Within r2SCAN+rVV10, the (100) face of CoAu8 in No. 139 (17.4-Å-thick slab) (remark: not the ground state) is found to have a net spin moment of 0.24 Bohr magnetons per atom.
Within HSE, a (100) film of Co3Pt2Ni4 (about 11 Å thick (on the ordered crystal's own axes), with Fe for the outermost Ni) is found to have a net spin moment of 1.35 Bohr magnetons per atom.
The (11-20) face of FrOsF6 in No. 148 (8.1-Å-thick slab) was studied in r2SCAN+D3(BJ)-ATM, where its net spin moment equals 0.38 Bohr magnetons per atom.
NiFe in I41/amd was studied in rev-vdW-DF2, where its net spin moment equals 1.64 Bohr magnetons per atom. Experiment gives Fe0.5Ni0.5 (alloy, Fm-3m) a saturation moment per atom of 1.69 μB (experimental value quoted from Swartzendruber et al.).
The (10-10) face of Pd5Ni in No. 155 (8.1-Å-thick slab) was studied in HSE, where its net spin moment equals 0.48 Bohr magnetons per atom.
Within r²SCAN, Fe4Co3 in No. 139 is found to have a net spin moment of 2.44 Bohr magnetons per atom.
Within GGA-PBEsol, the (001) face of Fe3Pt2Pd in No. 10 (6.5-Å-thick slab) is found to have a net spin moment of 1.70 Bohr magnetons per atom.
Within WC, the (11-20) face of Rb2RhF6 in No. 164 (5.9-Å-thick slab) is found to have a net spin moment of 0.11 Bohr magnetons per atom.
PbMn2I6 in No. 12 was studied in HSE06+D3, where its net spin moment equals 1.11 Bohr magnetons per atom.
Within GGA-PBEsol, Mn2Pd3Ag5Au in No. 8 is found to have a net spin moment of 0.78 Bohr magnetons per atom.
Within LDA, Co3Ni in No. 194 is found to have a net spin moment of 1.34 Bohr magnetons per atom.
Within r²SCAN, a (010) slab of AgCo2NiF8 (thickness t ≈ 10 Å (ordered-cell indices), Cl substitution at the outermost F sites) is found to have a net spin moment of 0.75 Bohr magnetons per atom.
The (10-10) face of Ca3MnGa3Ge2 in No. 189 (18.1-Å-thick slab) was studied in r²SCAN, where its net spin moment equals 0.42 Bohr magnetons per atom.
Within GGA-PBEsol, the (100) face of Pt4Ni5 in No. 139 (11.7-Å-thick slab) is found to have a net spin moment of 0.53 Bohr magnetons per atom.
Within MS-B86bl, the (110) surface of FePd3Cu in Cmcm (7.6 Å film) is found to have a net spin moment of 0.87 Bohr magnetons per atom.
Within HSE12, a (110) slab of MnFe3PtPd (thickness t ≈ 8 Å (ordered-cell indices), Ni substitution at the outermost Mn sites) is found to have a net spin moment of 2.15 Bohr magnetons per atom.